Computed values

GFN1-xTB (tight binding) gives Nb2Pt2S6TeSe (space group No. 8) a volume of 17 Å³/atom.

PET-MAD-S 1.6 (machine-learned potential) predicts that As2Te3 (space group R-3c) has a volume of 31 Å³/atom. Measurements on As2Te3 (C2/m) find a volume of 28.47 Å³/atom (diffraction).

rev-vdW-DF2 predicts that SiBr4 (space group No. 217) (under 2 GPa pressure) has a volume of 32 Å³/atom. As measured, SiBr4 (P21/c) at ambient pressure has a volume of 33.91 Å³/atom (147 K, diffraction).

WC predicts that Mg3Hg3Se4Te2 (space group No. 156) (under 3 GPa pressure) has a volume of 28 Å³/atom.

GGA-PBEsol predicts that CsMg4Bi3 (space group P4/mmm) has a volume of 33 Å³/atom.

GGA-PBEsol gives MgCoAu2B (space group No. 123) a volume of 14 Å³/atom.

PET-OMat-S (machine-learned potential) gives Fe4O5 (space group No. 63) (remark: not the ground state) a volume of 10 Å³/atom. Experiment gives Fe4O5 (Cmcm) a volume of 9.94 Å³/atom (diffraction).

SevenNet-0 (machine-learned potential) gives Co7Cu (space group No. 225) a volume of 11 Å³/atom.